| Compound | Space group | System | experiment | Theory | Atomic volume [Å³ per atom] |
|---|---|---|---|---|---|
| tetragonal BaCaTi₂O₆ | P4/mmm | +2% uniaxial strain parallel to [001] | - | DFT-PBEsol | 12.1 |
| trigonal Ge₁₅Si | P3m1 | (0001) biaxial strain, ε = +1.2% | - | PET-OMAD-S (machine-learned potential) | 23.0 |
| monoclinic HfZrGe₂S₈ | P2 | - | - | DFT-PBE | 26.2 |
| rhombohedral TaNbCSi | R3m | - | - | PET-OMAD-S (machine-learned potential) | 13.8 |
| rhombohedral In₂PAs | R3m | - | - | WC | 27.3 |
| TiRuNi2Si8 | P2/m | at 6 GPa | - | DFT-PBEsol | 13.6 |
| Te-I | - | - | volume 34.00 Å³/atom (diffraction) | PBE+D3 | 33.4 |
| trigonal AuCu₂Sn₃ | P-3m1 | - | - | PW91 | 20.8 |
| ZrSiC2 | P3m1 | +2% biaxial strain in the (0001) plane | - | DFT (LDA) | 13.2 |
| cubic AgIn₂ | Fm-3m | - | AgIn2 (I4/mcm): volume 22.17 Å³/atom (diffraction) | PET-OMat-S (machine-learned potential) | 25.3 |
| zinc-blende CdTe | F-43m | - | volume 34.01 Å³/atom (diffraction) | PBE+D3(BJ) | 34.3 |
| c-HfO₂ | - | - | volume 11.15 Å³/atom (diffraction) | PET-OMAD-S (machine-learned potential) | 10.6 |